Calculated properties

At the DFT-PBEsol level, triclinic S8 Sn1 V1 W1 Zr1 [P-1, #2] shows a cell volume per atom of 20.7 Å^3/atom. At the r²SCAN+rVV10 level, cubic V4 W1 Zr1 [F-43m, #216] shows a near-Fermi-level density of states (DOS, window half-width ≈ 0.2 eV) of 1.437 states/eV per atom. According to PET-MAD-S 1.6 (machine-learned potential), tetragonal Ba1 In3 Zn1 [I-4m2, #119] has a lowest zone-centre optic mode frequency (negative when imaginary) of 16.23 cm^-1. At the SCAN+rVV10 level, monoclinic ordered Mo0.5W0.5SSe [Cm, #8] (remark: doubtful: it includes the strain energy of another functional's geometry) shows a formation energy from the elements of -0.78 eV per atom. According to DFT-PBEsol, C40 CrSi2 has a cell volume per atom of 11.6 Å^3/atom. Experimentally, CrSi2 (P6222) has a volume of 12.02 Å³/atom (diffraction). At the DFT-PBEsol level, cubic In2 Ni1 [Fm-3m, #225] (remark: without LO-TO splitting) shows a highest-frequency Γ mode without LO–TO splitting of 182 cm^-1. According to SevenNet-l3i5 (machine-learned potential), Lu2TeS [R-3m] has an incompressibility of 77 GPa. According to DFT-PBEsol, rhombohedral ordered GaP0.75As0.25 [R-3m, #166] (constrained to the In4P3As lattice) has a lowest zone-centre optic mode frequency (negative when imaginary) of -100.9 cm^-1. According to DFT-r2SCAN, rhombohedral Al2 N5 Sc2 Y1 [R3m, #160] (+3% (0001) biaxial strain, out-of-plane dimension fixed) has an E_strain of 30.79 meV/atom and a mean in-plane stress (negative in compression) of 14.34 GPa. According to DFT-PBEsol, tetragonal ordered Hf0.5Ti0.5IrAgGa [P-4m2, #115] has an incompressibility of 182 GPa. According to DFT-HSE06, orthorhombic Al1 B3 P2 Sb2 [Cmm2, #35] has a cell volume per atom of 16.9 Å^3/atom. At the r²SCAN+D3(BJ)+SOC level, AlB2-type HfB2 [P6/mmm] (+0.75% biaxial strain in the (10-10) plane) shows a computed band gap Eg of 0.00 eV. In experiments on unstrained HfB2 (P6/mmm), the band gap is 0 eV (a metal, no gap). According to SOGGA, monoclinic Ge1 Ru5 [P2/m, #10] has a near-Fermi-level density of states (DOS, window half-width ≈ 0.2 eV) of 1.055 states/eV per atom. At the EAM (force field) level, tetragonal Ag8 Al1 [I4/mmm, #139] (ε_biax = +1.5% in the (110) plane) shows an E_strain of 1.673 meV/atom and a mean in-plane stress (negative in compression) of 0.986 GPa. According to HSE12, cubic Ag1 In1 Zr6 [Pm-3, #200] has a lowest zone-centre optic mode frequency (negative when imaginary) of 92.17 cm^-1. At the rev-vdW-DF2 level, ZrV4Hf [F-43m] (on the lattice of ZrV4W) shows a computed band gap Eg of 0.00 eV. According to DFT-PBEsol, tetragonal Cu1 Zn2 Zr3 [P4/mmm, #123] (constrained to the Ti3CuZn2 lattice) has a lowest zone-centre optic mode frequency (negative when imaginary) of 108.3 cm^-1. According to DFT (LDA), trigonal Pt1 Te2 [P-3m1, #164] has a lowest zone-centre optic mode frequency (negative when imaginary) of 103.1 cm^-1. According to DFT-PBEsol, orthorhombic Nb2 S5 [Fdd2, #43] (remark: doubtful) has a mean electronic dielectric constant ε∞ of 9.834 and a directionally averaged long-wavelength refractive index of 3.136. At the MACE-MPA-0 (machine-learned potential) level, tetragonal Hf3 Si2 [P4/mbm, #127] (ε_biax = -1% in the (110) plane) (remark: without LO-TO splitting) shows a highest-frequency Γ mode without LO–TO splitting of 354 cm^-1. At the r²SCAN+D3(BJ)-ATM level, orthorhombic ordered Cs0.5Li0.5I [Immm, #71] shows an electron band mass of 0.37 m₀. At the evGW0@PBEsol level, rhombohedral P1 S3 Sn1 [R-3, #148] ([11-20] axis strained uniaxially by -3%) (remark: doubtful: the cells may differ in a second way, such as a distortion that only some of them made, so their differences needn't come from the stated change) shows a computed min. direct gap of 2.425 eV. According to optB88-vdW, triclinic Ag2 Ba1 S3 Se1 Si1 [P1, #1] has a cell volume per atom of 24.5 Å^3/atom. At the DFT (LDA) level, trigonal O6 Pd2 Ra1 Sr1 [P3m1, #156] (remark: doubtful: it includes the strain energy of another functional's geometry) shows a ΔH_mix relative to RaPdO3 (P63mc) and SrPdO3 (P63mc) of 16.24 meV/atom. According to vdW-DF3-opt2, tetragonal Cu1 Rh2 Ru1 Zr8 [I4/mmm, #139] has a cell volume per atom of 18.9 Å^3/atom. At the mBJ level, tetragonal Cl2 F2 In1 Na1 [P4/mmm, #123] shows a median photon energy of the optical transitions of 12.84 eV. According to DFT-PBEsol, tetragonal ordered Cd0.25Hg0.5Zn0.25Te [P-4m2, #115] (+2% (110) biaxial strain, out-of-plane dimension fixed) (remark: without LO-TO splitting) has a highest-frequency Γ mode without LO–TO splitting of 164 cm^-1. According to DFT-r2SCAN, rhombohedral Bi1 In2 Se1 [R-3m, #166] has a near-Fermi-level density of states (DOS, window half-width ≈ 0.2 eV) of 0.371 states/eV per atom and a mean magnitude of the group velocity on the Fermi surface of 9.063 10⁵ m/s. At the DFT (LDA) level, TeSe7O18 [R3] (remark: doubtful: it includes the strain energy of another functional's geometry) shows a ΔH_mix relative to Te4O9 (R-3) and Se4O9 (R-3) of -31.25 meV/atom. At the DFT (LDA) level, rhombohedral ordered Mg0.8Zn0.2Se0.4Te0.6 [R3m, #160] shows an electron band mass of 0.15 m₀. At the vdW-DF-C09 level, rhombohedral Rb1 Te1 Tl1 [R3m, #160] shows an electron band mass of 0.36 m₀. According to DFT-HSE06, trigonal As1 Ba1 Co1 O6 [P312, #149] (constrained to the BaRhAsO6 lattice) has a computed band gap Eg of 1.96 eV.